Simulation summary

At the PBEsol level, 6H-silicon carbide (P63mc) (initially P63mc) shows a mean atomic volume of 10.5 Å³/atom. When SiC (P63mc) is measured, the volume is 10.36 Å³/atom (6-layer polytype, diffraction).